Computed values

r²SCAN run on NaPdSb in F-43m finished: share of sunlight that a flat surface absorbs = 25 %, plasmonic quality −ε1/ε2 at 633 nm = 3.78, reflectance at 633 nm = 85 %, transmittance of daylight through a film 10 nm thick = 74 %, contrast of the reflectance between polarisations at 633 nm = 0 points, ratio of the second-greatest to the greatest of the three principal plasma energies = 1
r²SCAN run on ZrCu2Zn in Fm-3m finished: width of the hyperbolic range of photon energy = 0.00 eV, chroma C* = 10, lightness L* = 69, redness a* = 10, yellowness b* = -2, least plasma energy over polarisations = 4.47 eV
r²SCAN run on MoP in P63/mmc finished: volume = 14.4 Å³ per atom; vs measured: MoP (P-6m2): volume 14.35 Å³/atom (diffraction)
at 0 K, the Pockels tensor run on BaAl(BO3)F2 in P63/m finished: largest clamped Pockels coefficient r = 0.00 pm/V, largest clamped n³r over the permittivity along the field = 0.00 pm/V, clamped n³r in the best direction = 0.0 pm/V
a calculation of effective masses (r2SCAN on HSE06's structure, without spin-orbit coupling) run on Sr2PbO4 in Pbam finished: mean hole mass = 3.74 mₑ, density-of-states mass of the electrons = 0.40 mₑ, electron mass in the lightest direction = 0.34 mₑ, electron mass in the heaviest direction = 0.47 mₑ, electrons' distance to the next band at their edge = 1.23 eV, density-of-states mass of the holes = 5.03 mₑ
HSE06 run on Ra2SrF6 in P-62m finished: volume = 17.8 Å³ per atom
HSE06 run on CaGa2O4 in Fd-3m finished: volume = 11.7 Å³ per atom; vs measured: CaGa2O4 (P21/c): volume 13.29 Å³/atom (diffraction)
HSE06 run on BaC2O2N2 in R-3c finished: computed band gap = 6.00 eV
r²SCAN run on TiTc2 in I4/mmm finished: magnetic moment = 0.00 μB per atom
PBE run on Nb2SnSb3 in Fmm2 finished: volume = 22.4 Å³ per atom
r2SCAN+rVV10 run on MgSi2B12 in Pnma finished: volume = 9.4 Å³ per atom; vs measured: volume 9.35 Å³/atom (diffraction)
HSE06 run on Lu2AgAuO4 in P2/m finished: computed least direct gap = 3.87 eV
LDA run on WReTe2 in Pm finished: volume = 25.4 Å³ per atom
r2SCAN, from the optical spectrum run on orthorhombic PdSn finished: plasma energy of the free electrons = 5.25 eV
r2SCAN+rVV10 run on Rb3TaO4 in P-1 finished: static dielectric constant = 6.6
the Bethe-Salpeter equation (on r2SCAN's bands) run on CaCrO4 in I41/amd finished: total oscillator strength of the first bright exciton = 0.27 per nm³, height of the lowest singlet exciton above the lowest triplet = 432.2 meV, best-polarised oscillator strength of the first bright exciton = 0.8 per nm³, binding energy of the lowest singlet exciton by the Bethe-Salpeter equation = 2.035 eV, height of the first bright exciton above the lowest singlet = 528 meV, separation of the lowest singlet from the first that isn't dark = 528 meV